formula  space group  case  measured  theory  result
Li2SiSeO6  R3  -  -  HSE06  calculated E_g (direct) 5.855 eV; harmonic mean of the directional hole effective masses 2.947 mₑ; VRH shear modulus G 55.93 GPa; aggregate Young's modulus Y (VRH) 142.6 GPa; stiffness matrix element C11 371.4 GPa; stiffness matrix element C12 119.3 GPa
Sb7O5F11  C2, no. 5  -  -  TASK  calculated E_g (direct) 4.979 eV
GaBN2  P3m1, no. 156  biaxial ε_∥ = -2%, (0001) plane  -  HSE06  calculated E_g (direct) 4.584 eV; harmonic mean of the directional hole effective masses 0.713 mₑ
AgGa4AlSe8  P-42m, no. 111  -  -  MS2  calculated E_g (direct) 1.121 eV
beta-tellurium(IV) oxide  -  (001) in-plane biaxial strain of -4.5%, no out-of-plane cell relaxation  unstrained TeO2 (Pbca): optical gap 3.7 eV (optical absorption)  mBJ  calculated E_g (direct) 3.033 eV
Cu3AgTiTe4  I222, no. 23  biaxial ε_∥ = -1.6%, (001) plane  -  HSE06  calculated E_g (direct) 1.750 eV
SnPb5SeTe5  Cm, no. 8  -  -  HSE06  calculated E_g (direct) 0.978 eV
Sn3HfSSe7  Cm  -  -  HSE06  calculated E_g (direct) 1.000 eV
Sn4S6SeTe  R3m, no. 160  -  -  WC  calculated E_g (direct) 0.357 eV
ordered MgSe0.5S0.5  Pmc2_1, no. 26  -  -  HSE06  calculated E_g (direct) 4.029 eV; harmonic mean of the directional hole effective masses 0.698 mₑ; 50th-percentile optical transition energy 7.807 eV
Ba4Hf3Se10  I4/mmm, no. 139  -  -  HISS+SOC  calculated E_g (direct) 1.473 eV
C4Cl4S3  P-1  at 3 GPa  -  HSE06+D3  calculated E_g (direct) 3.066 eV; harmonic mean of the directional hole effective masses 3.478 mₑ
Al4Se4TeS  Pmm2, no. 25  biaxial ε_∥ = -1.5%, (100) plane  -  HSE06  calculated E_g (direct) 3.332 eV
MgZn3S3Te  P3m1, no. 156  under +6.75% shear between [0001] and [1-100]  -  SCAN  calculated E_g (direct) 0.752 eV
CO2 (carbon dioxide)  Pbcn, no. 60  at 6 GPa  -  HSE06+D3  calculated E_g (direct) 8.684 eV
C2H6Zn  P2_1/c, no. 14  -  -  DD-RSH-CAM  calculated E_g (direct) 7.413 eV